DFT results

orthorhombic SnTe3Th (Pnma, No. 62) was studied in r2SCAN+rVV10, where its formation energy per atom equals -0.91 eV atom⁻¹.
A (01-13)-oriented surface of trigonal NRh2Zr2 (P-3m1, No. 164) was studied in DFT-r2SCAN, where its E_vac − E_F equals 3.57 eV.
triclinic O4SbTa (P-1, No. 2) was studied in DFT-r2SCAN, where its ρ_calc equals 7.33 g/cm^3, its E_compound − E_competing phases equals 46 meV/atom and its cohesive energy (E_coh) equals 6.02 eV atom⁻¹. Measurements on O4SbTa (stibiotantalite, Pna21) find a density of 7.583 g/cm³ (synthetic, calculated from X-ray cell).
Within r2SCAN+D4, monoclinic Bi2Te3 (C2/m, No. 12) is found to have a shear modulus G of 12 GPa and a Young's modulus (Y) of 30 GPa. Experimentally, Bi2Te3 (R-3m) has a shear modulus of 18 GPa (polycrystal, 300 K, resonant ultrasound) and a Young's modulus of 47 GPa (polycrystal, 300 K, resonant ultrasound).
tetragonal CoGa2NiTh (P4/nmm, No. 129) was studied in DFT-r2SCAN, where its shear modulus G equals 41 GPa and its Young's modulus (Y) equals 110 GPa.
Within r2SCAN+U, tetragonal Li2MnO4Ti (P4122, No. 91) is found to have a formation energy per atom of -2.61 eV atom⁻¹.
monoclinic O4Ru (C2/c, No. 15) was studied in r2SCAN+U, where its shear modulus G equals 7 GPa and its Young's modulus (Y) equals 17 GPa.
The (105) surface of LaIr2Si2 (I4/mmm) was studied in DFT-PBEsol, where its E_vac − E_F equals 3.60 eV.